Simulation summary

Within r2SCAN, AsBa₂I in R-3m is found to have a frequency of the lowest Γ-point optical mode (negative values denote imaginary frequencies) of 55.47 cm^-1, a mean phonon thermal conductivity κph at a temperature of 300 K of 1.700 W/(m K), a κph(300 K) perpendicular to the c axis of 1.979 W/(m K), a lattice thermal conductivity κL along c at 300 K of 1.144 W/(m K) and an orientation-averaged phonon thermal conductivity at 300 K for isotopically pure material of 1.703 W/(m K).
Within AM05, GeN₄Y₂Zn in I-4 is found to have a volume of 14 Å3/atom.
Cd3ZnO4 in Pm was studied in MACE-MPA-0 (machine-learned potential), where its enthalpy of formation equals -1.2 eV per atom.
BGa in R3m was studied in r2SCAN, where its volume equals 12 Å3/atom.
AlNaO₄Zr in I-4 was studied in MACE-MPA-0 (machine-learned potential), where its bulk modulus B equals 40 GPa.
Within r2SCAN, V2Al in I4/mmm is found to have a volume of 14 Å3/atom.
Within rVV10, HfTiSe2Te2 in P2/m (+1% uniaxial strain along [010]) is found to have a cell parameter a of 6.511 Å, a unit-cell parameter b of 3.811 Å, a unit cell dimension c of 6.582 Å, a volumetric mass density of 6.511 g/cm³, a mean nearest-neighbor separation of 2.701 Å and a d_min(Hf–first shell) of 2.698 Å.
Cu₂MgSnTe₄ in I-42m was studied in PET-OMat-S (machine-learned potential), where its volume equals 31 Å3/atom.
Ti6Cd2Cu in Fmmm (+2.25% uniaxial strain along [010]) was studied in r2SCAN, where its frequency of the lowest Γ-point optical mode (negative values denote imaginary frequencies) equals 85.57 cm^-1.
Pt₃Se₁₀SnZr in P3m1 (under an applied pressure of 1.5 GPa) was studied in r2SCAN+D3(BJ), where its volume equals 22 Å3/atom.
LiRbSe₂Zn in I-4m2 was studied in PBEsol, where its enthalpy of formation equals -1.1 eV per atom.
LiTaOsSi in F-43m was studied in mBEEF, where its directionally averaged hole effective mass (harmonic mean) equals 0.486 mₑ.
Within HSE06, Ta3W6NbMo2 in Immm (remark: without LO-TO splitting) is found to have a highest phonon wavenumber at q = 0 (without LO–TO splitting) of 265 cm^-1.
Within PET-OMAD-S (machine-learned potential), GeTe₂ in P6₃mc (remark: doubtful: it includes the strain energy of another functional's geometry) is found to have an enthalpy of formation of 0.0 eV per atom.
Within HSE12s, CsCl-type CoSi in Pm-3m (-0.5% uniaxial strain along [001]) (remark: without LO-TO splitting) is found to have a highest phonon wavenumber at q = 0 (without LO–TO splitting) of 276 cm^-1. As measured, unstrained CoSi (B20 cubic, P213) has a highest zone-centre phonon of 423.4 cm⁻¹ (single crystal, 40 K, inelastic neutron scattering).
Within PBEsol, ordered PbS₀.₅Se₀.₅ in I4₁/amd is found to have a volume of 27 Å3/atom.
GaMnV in I4mm was studied in MACE-MPA-0 (machine-learned potential), where its volume equals 13 Å3/atom.
Eu₂GeMg₂Si in Pmc2₁ was studied in PBEsol (remark: without LO-TO splitting), where its highest phonon wavenumber at q = 0 (without LO–TO splitting) equals 286 cm^-1.
PPt₅Ti in P4/mmm (in the unit cell of ScPt₅P) was studied in r2SCAN, where its mean nearest-neighbor separation equals 2.567 Å and its avg. NN distance at the Ti site (12 neighbors) equals 2.803 Å.
Within PBEsol, NbN in Pm-3m (on the lattice of NbO) (remark: without LO-TO splitting) is found to have a highest phonon wavenumber at q = 0 (without LO–TO splitting) of 551 cm^-1.
AgCdInS3 in Cm was studied in r2SCAN, where its enthalpy of formation equals -0.7 eV per atom.
CaIrRuSn₂ in I-4m2 was studied in HISS+SOC, where its density of states within about 0.2 eV of the Fermi energy equals 0.365 states/eV per atom.
Within PET-MAD-S 1.6 (machine-learned potential), MgNOSc in P4/mmm (-2.4% [001] uniaxial strain) is found to have a volume of 10 Å3/atom.
Within HSE06, Al2W5 in R-3m is found to have a frequency of the lowest Γ-point optical mode (negative values denote imaginary frequencies) of 96.12 cm^-1.